[SevenNet-l3i5 (machine-learned potential)] AuCd (P63/mmc): frequency of the lowest Γ-point optical mode (negative values denote imaginary frequencies) = 65.96 cm⁻¹
[r²SCAN] HfVB2 (P4/mmm): bulk modulus K = 192 GPa
[LDA] C54 TiSi2 (Fddd), pressurized to 12 GPa: average volume per atom = 13 Å3/atom [measured: TiSi2 (Fddd) at ambient pressure: volume 14.14 Å³/atom (diffraction)]
[LAK] KScTe2 (R-3m): effective mass of electrons = 0.71 m_e
[GGA-PBE] Li3As (Fm-3m): hole effective mass m_h* harmonically averaged over directions = 0.344 m_e
[GGA-PBEsol] SrMg2N2 (P-3m1), +0.8% biaxial strain in the (0001) plane: second-order elastic constant C13 = 51.05 GPa, second-order elastic constant C33 = 180.6 GPa, second-order elastic constant C44 = 83.66 GPa, elastic strain energy = 1.154 meV per atom, mean in-plane stress (negative in compression) = 1.676 GPa, Hill-averaged Poisson ratio = 0.194
[r²SCAN] BaSrMg4Sb4 (C2/m) (remark: doubtful: it includes the strain energy of another functional's geometry): mixing energy relative to BaMg2Sb2 and SrMg2Sb2 in the P-3m1 structure = 4.351 meV per atom
[r²SCAN] cubic Rb2Se, +2.4% biaxial strain parallel to (001), zero out-of-plane strain: effective mass of electrons = 0.33 m_e
[GGA-PBEsol] zinc-blende CdSe (F-43m), +0.5% biaxial strain in the (001) plane: average volume per atom = 28 Å3/atom [measured: unstrained CdSe (P63mc): volume 28.05 Å³/atom (diffraction)]
[GGA-PBE] RuO2 (P42/mnm): density of states N(E) averaged over approximately E_F ± 0.2 eV = 0.569 states/eV per atom
[GGA-PBEsol] chalcopyrite CuInS2 (I-42d) (remark: without LO-TO splitting): highest Γ-point phonon frequency = 319 cm⁻¹ [measured: highest zone-centre phonon 328 cm⁻¹ (infrared spectroscopy)]
[MACE-MPA-0 (machine-learned potential)] HfTaSi (Ima2) (remark: without LO-TO splitting): highest Γ-point phonon frequency = 304 cm⁻¹
[GGA-PBEsol] Al2AsSb (P-4m2), [001] axis strained uniaxially by +2.4%: average volume per atom = 26 Å3/atom
[revPBE] Ga3NP2 (Imm2): calculated minimum vertical band gap = 0.443 eV
[LDA] Ga3P2Sb (I-4m2): formation enthalpy = -0.3 eV per atom
[GGA-PBEsol] Mg4SnGe (P4/mmm): D_calc = 3.408 g/cc, average nearest-neighbor distance ⟨d_NN⟩ = 2.811 Å, mean Ge–neighbor distance (8 nearest neighbors) = 2.798 Å, mean Sn–neighbor distance (8 nearest neighbors) = 2.877 Å
[GW (G0W0@PBE)] RbH (Fm-3m), lattice fixed to that of KH: calculated minimum vertical band gap = 4.935 eV
[GGA-PBEsol] 211 MAX phase V2AlC, pressurized to 12 GPa: bulk resistivity at room temperature = 14 μΩ-cm [measured: V2AlC (P63/mmc) at ambient pressure: resistivity 26 μΩ cm (295 K)]
[PBE+D3] MgZnO2 (R3m), (0001)-plane biaxial strain: -0.75%: elastic strain energy = 1.142 meV per atom, mean in-plane stress (negative in compression) = -1.839 GPa
[GGA-PBEsol] CdTe, (001)-plane biaxial strain: -0.5%: effective mass of electrons = 0.05 m_e [measured: unstrained CdTe (F-43m): electron mass 0.11 m_e (298 K)]
[GGA-PBEsol] NaTl-type NaIn, (001)-plane biaxial strain: -1.2% (remark: without LO-TO splitting): highest Γ-point phonon frequency = 176 cm⁻¹
[HSE06@PBE] stishovite (SiO2) (P42/mnm), -1% uniaxial strain along [110]: calculated minimum vertical band gap = 7.628 eV [measured: unstrained SiO2 (P42/mnm): optical gap 8.75 eV (single crystal, 290 K, optical absorption threshold)]
[PBE+D3] MgTe (F-43m): hole effective mass m_h* harmonically averaged over directions = 0.422 m_e
[PET-OMAD-S (machine-learned potential)] ZnTe: longitudinal wave speed c_L in a polycrystal = 3.749 km/s, transverse wave speed c_T in a polycrystalline solid = 2.025 km/s, Debye temperature from elastic wave velocities = 221.5 K [measured: longitudinal speed of sound 3.8 km/s (298 K), Debye temperature 223 K]
[BLYP] CdCN2 (R-3m) (remark: doubtful): effective mass of electrons = 0.80 m_e
[PET-MAD-S 1.6 (machine-learned potential)] NbWC (P4/nmm): frequency of the lowest Γ-point optical mode (negative values denote imaginary frequencies) = 107.0 cm⁻¹
[EAM (force field)] Pt: average volume per atom = 15 Å3/atom [measured: volume 15.09 Å³/atom (diffraction)]
[optB88-vdW] WSi (P-6m2): average volume per atom = 15 Å3/atom
[r²SCAN] BN (Fmm2): hole effective mass m_h* harmonically averaged over directions = 0.940 m_e
[GGA-PBEsol] Ni3Pb2O2 (R-3m): average volume per atom = 16 Å3/atom
[GGA-PBEsol] SrGaSnH (P3m1): average volume per atom = 21 Å3/atom [measured: volume 22.59 Å³/atom (diffraction)]
[r²SCAN] HfTiNbN3 (I4mm): density of states N(E) averaged over approximately E_F ± 0.2 eV = 0.312 states/eV per atom